Computed values

Ta3WSe4Te4 (P3m1, No. 156) was studied in rVV10, where its atomic volume equals 25 A^3/atom. Al2InScO6 (R3, No. 146) was studied in SevenNet-l3i5+D3(BJ) (machine-learned potential), where its atomic volume equals 10 A^3/atom. HgTe (F-43m, No. 216) was studied in LDA, where its atomic volume equals 34 A^3/atom. In experiments on it, the volume is 33.70 Å³/atom (diffraction). Within PBEsol, Mo2NbTi (Imm2, No. 44) (-1.6% uniaxial deformation along [100]) is found to have an average DOS within approximately ±0.2 eV of the Fermi level of 0.821 states/eV per atom, an average vF of 4.562 10⁵ m/s, a strain energy of 3.397 meV atom⁻¹ and an applied uniaxial stress (σ > 0 for tension) of -4.218 GPa. kagome Sn6Mn6Lu (P6/mmm, No. 191) (ferromagnetic (0001) planes stacked antiferromagnetically) was studied in PBEsol, where its magnetization M equals 0.0 μB per atom. Within PBE+D3(BJ), NbW2MoSe8 (Imm2) (+1.5% biaxial strain in the (010) plane) is found to have a strain energy of 5.684 meV atom⁻¹ and an average of the two in-plane principal stresses (tension taken as positive) of 3.086 GPa. Within PBEsol, ZrPbO3 (Amm2, No. 38) is found to have a lattice parameter a of 4.115 Å, a unit cell dimension b of 5.861 Å, a unit cell dimension c of 5.996 Å, a density of 7.955 g/cc, an average distance from each atom to its closest neighbor of 2.093 Å and a shortest Pb–X distance (X in the first shell) of 2.348 Å. Experimentally, it has a = 4.134, b = 5.89, c = 5.897 Å (diffraction, on the paper's own axes). Experimentally, ZrPbO3 (Pbam) has a density of 8.3 g/cm³. Within Stillinger-Weber (force field), Zn5S4Te (I-4m2, No. 119) (-3% (001) biaxial strain) is found to have an atomic volume of 21 A^3/atom.